PBEsol run on Si finished: longitudinal speed of sound in a polycrystal = 8.702 km/s, transverse speed of sound in a polycrystal = 5.150 km/s, elastic Debye temperature = 624.9 K [lab value: longitudinal speed of sound = 8.95 km/s (298 K, isotropic average from elastic moduli), transverse speed of sound = 5.4 km/s, Debye temperature = 645 K (compiled low-temperature limit)]
PBEsol+D3 run on cubic indium nitride (InN) in F-43m, No. 216 (remark: doubtful) finished: longitudinal speed of sound in a polycrystal = 5.247 km/s, transverse speed of sound in a polycrystal = 2.549 km/s, elastic Debye temperature = 340.5 K [lab value: InN (P63mc): Debye temperature = 660 K (calorimetric, fit over narrow temperature range, heat capacity Debye fit)]
PBE run on gallium antimonide (GaSb) (remark: doubtful) finished: longitudinal speed of sound in a polycrystal = 3.458 km/s, transverse speed of sound in a polycrystal = 1.623 km/s, elastic Debye temperature = 174.2 K [lab value: longitudinal speed of sound = 4.3 km/s, transverse speed of sound = 2.52 km/s, Debye temperature = 265 K (bulk value)]
PBE run on trigonal Sc-Cu-Ru compound Sc3CuRu2 in P-3m1, No. 164 finished: longitudinal speed of sound in a polycrystal = 5.453 km/s, transverse speed of sound in a polycrystal = 2.855 km/s, elastic Debye temperature = 371.7 K
PET-OMat-S (machine-learned potential) run on triclinic Ga5AlAs4Sb2 in P1, No. 1 finished: longitudinal speed of sound in a polycrystal = 4.525 km/s, transverse speed of sound in a polycrystal = 2.662 km/s, elastic Debye temperature = 297.5 K
PBEsol run on cubic scandium palladium platinum antimonide (Sc4PdPt3Sb4) in P-43m, No. 215 finished: longitudinal speed of sound in a polycrystal = 4.682 km/s, transverse speed of sound in a polycrystal = 2.515 km/s, elastic Debye temperature = 303.5 K
PBEsol run on FeCoNi in I4mm finished: longitudinal speed of sound in a polycrystal = 5.936 km/s, transverse speed of sound in a polycrystal = 2.983 km/s, elastic Debye temperature = 452.6 K
PET-OMat-S (machine-learned potential) run on monoclinic Al4Ga2As2PSb3 in Pm, No. 6 finished: longitudinal speed of sound in a polycrystal = 4.887 km/s, transverse speed of sound in a polycrystal = 2.808 km/s, elastic Debye temperature = 312.4 K
PET-MAD-S 1.6 (machine-learned potential) run on rock-salt NaF in Fm-3m, No. 225 finished: longitudinal speed of sound in a polycrystal = 5.875 km/s, transverse speed of sound in a polycrystal = 3.449 km/s, elastic Debye temperature = 495.1 K [lab value: longitudinal speed of sound = 5.66 km/s (cubic, single crystal, 298 K), transverse speed of sound = 3.34 km/s (rock salt, polycrystal), Debye temperature = 474.5 K (NaCl structure, from elastic constants)]
PET-OMat-S (machine-learned potential) run on rock-salt NaBr in Fm-3m, No. 225 finished: longitudinal speed of sound in a polycrystal = 3.419 km/s, transverse speed of sound in a polycrystal = 1.933 km/s, elastic Debye temperature = 212.0 K [lab value: longitudinal speed of sound = 3.28 km/s (at 298 K), transverse speed of sound = 1.885 km/s (298 K), Debye temperature = 224 K (NaCl structure, 298 K, from elastic constants)]
PBEsol+D3 run on gallium phosphide (GaP) finished: longitudinal speed of sound in a polycrystal = 6.180 km/s, transverse speed of sound in a polycrystal = 3.492 km/s, elastic Debye temperature = 423.9 K [lab value: longitudinal speed of sound = 6.32 km/s (298 K), transverse speed of sound = 3.75 km/s, Debye temperature = 450 K (zincblende, 0 K)]
PET-OMat-S (machine-learned potential) run on Ga2AlAs2N in Pm finished: longitudinal speed of sound in a polycrystal = 5.438 km/s, transverse speed of sound in a polycrystal = 3.113 km/s, elastic Debye temperature = 387.6 K
GFN1-xTB (tight binding) run on B1 AgCl finished: longitudinal speed of sound in a polycrystal = 3.703 km/s, transverse speed of sound in a polycrystal = 1.276 km/s, elastic Debye temperature = 154.9 K [lab value: longitudinal speed of sound = 3.114 km/s (rock salt, 295 K, Hill average of single-crystal elastic constants, ultrasonic pulse), transverse speed of sound = 1.206 km/s (rock salt, 300 K, Hill average of single-crystal constants, ultrasonic pulse), Debye temperature = 180 K (calorimetric, Debye fit near T = 0.3 theta)]
PBEsol run on tetragonal lead molybdenum tungsten oxide (Pb2MoWO8) in I-4, No. 82 finished: longitudinal speed of sound in a polycrystal = 3.766 km/s, transverse speed of sound in a polycrystal = 1.838 km/s, elastic Debye temperature = 250.7 K
MACE-MPA-0 (machine-learned potential) run on Mg2SiO4 in Fd-3m finished: longitudinal speed of sound in a polycrystal = 9.471 km/s, transverse speed of sound in a polycrystal = 5.650 km/s, elastic Debye temperature = 871.1 K [lab value: longitudinal speed of sound = 9.86 km/s (polycrystal, ultrasonic interferometry), transverse speed of sound = 5.78 km/s (polycrystal, ultrasonic interferometry), Debye temperature = 904 K (spinel, 298 K, from elastic constants, from room-temperature elastic moduli)]
PBE run on cubic indium gallium antimonide (In3GaSb4) in P-43m, No. 215 finished: longitudinal speed of sound in a polycrystal = 3.480 km/s, transverse speed of sound in a polycrystal = 1.932 km/s, elastic Debye temperature = 196.1 K
MACE-MPA-0 (machine-learned potential) run on face-centered cubic Pb finished: longitudinal speed of sound in a polycrystal = 2.216 km/s, transverse speed of sound in a polycrystal = 0.947 km/s, elastic Debye temperature = 101.2 K [lab value: longitudinal speed of sound = 2.25 km/s, transverse speed of sound = 700 m/s (293 K), Debye temperature = 105 K (compiled low-temperature limit)]
MACE-MPA-0 (machine-learned potential) run on cubic Ge5C3 in P-43m, No. 215 finished: longitudinal speed of sound in a polycrystal = 6.739 km/s, transverse speed of sound in a polycrystal = 3.253 km/s, elastic Debye temperature = 445.5 K
MACE-MPA-0 (machine-learned potential) run on cubic Ca3CO in Pm-3m, No. 221 finished: longitudinal speed of sound in a polycrystal = 5.941 km/s, transverse speed of sound in a polycrystal = 3.657 km/s, elastic Debye temperature = 447.8 K
MACE-MPA-0 (machine-learned potential) run on SnGe5N8 in I-4 finished: longitudinal speed of sound in a polycrystal = 6.980 km/s, transverse speed of sound in a polycrystal = 3.729 km/s, elastic Debye temperature = 535.8 K
PET-MAD-S 1.6 (machine-learned potential) run on Al2InGa3AsN5 in P3 finished: longitudinal speed of sound in a polycrystal = 7.044 km/s, transverse speed of sound in a polycrystal = 3.958 km/s, elastic Debye temperature = 555.7 K
PET-OMAD-S (machine-learned potential) run on α-Sn finished: longitudinal speed of sound in a polycrystal = 3.424 km/s, transverse speed of sound in a polycrystal = 1.805 km/s, elastic Debye temperature = 184.0 K [lab value: Debye temperature = 210 K (gray); Sn (I41/amd): longitudinal speed of sound = 3.32 km/s (293 K, isotropic solid), transverse speed of sound = 1.61 km/s]
PET-MAD-S 1.6 (machine-learned potential) run on In4SbP3 in P-43m finished: longitudinal speed of sound in a polycrystal = 4.324 km/s, transverse speed of sound in a polycrystal = 2.300 km/s, elastic Debye temperature = 252.5 K
PBE run on orthorhombic In2Al2PAs2Sb in Pmm2, No. 25 finished: longitudinal speed of sound in a polycrystal = 4.638 km/s, transverse speed of sound in a polycrystal = 2.613 km/s, elastic Debye temperature = 288.1 K